Calculated properties

* plutonium(III) oxysulfide (Pu2O2S) in P-3m1, (10-11) face, 8.8-Å-thick slab: r²SCAN (remark: doubtful: the cell isn't fully relaxed) magnetic moment 2.00 μB/atom
* D03 triiron silicide: HSE06 density of states within about 0.4 eV of the Fermi level 0.536 states/eV per atom, spin polarisation near the Fermi level -54.43 %, largest spin moment on one atom 2.799 μB [expt.: ordered moment 2.2 μB (for Fe)]
* FeTaZr2 in P4mm, (1 1 0) face, 6.6-Å-thick slab: HSE06 density of states within about 0.2 eV of the Fermi level 0.568 states/eV per atom, spin polarisation near the Fermi level 1.51 %, largest spin moment on one atom 2.727 μB
* InZn2Ba4 in R-3m, (10-11) face, 4.9-Å-thick slab: PET-OMAD-S (machine-learned potential) surface energy 0.29 J/m2
* In6Zr5Mg in P-1, neutral zirconium vacancy (next to 8 In, 1 Mg and 3 Zr), 24-atom simulation cell: r²SCAN mean outward shift of the defect site's first shell of neighbours -0.047 Å, largest shift of a host atom 0.280 Å
* Al2GaScO6 in P-3m1: HSE06 calculated band gap 5.21 eV
* MnRh2Al in Fm-3m: r²SCAN density of states within about 0.4 eV of the Fermi level 0.563 states/eV per atom, spin polarisation near the Fermi level 57.84 %, largest spin moment on one atom 3.834 μB
* PdPt2Te6, thin (11-20)-oriented layer, ~10 Å thick ({10-10} of the parent hexagonal lattice), outermost Te replaced by Se: HSE06 work function 5.54 eV
* AlPt2Ba2 in R-3m, (10-10) face, 3.8-Å-thick slab: r²SCAN (remark: doubtful: the cells may differ in a second way, such as a distortion that only some of them made, so their differences needn't come from the stated change) work function 2.35 eV
* Pb7SnSe8 in P-1, neutral Se vacancy (site 3 of 4), 32-atom cell, from the pure elements: rev-vdW-DF2 (remark: doubtful) formation energy 2.19 eV
* WMo3P6SbAs in Cm: HSE12s calculated band gap 0.00 eV
* ordered Sn0.75Ge0.25S0.25Se1.75 in Cm, nanosheet, 1-layer: rVV10 (remark: doubtful) ionization potential 6.02 eV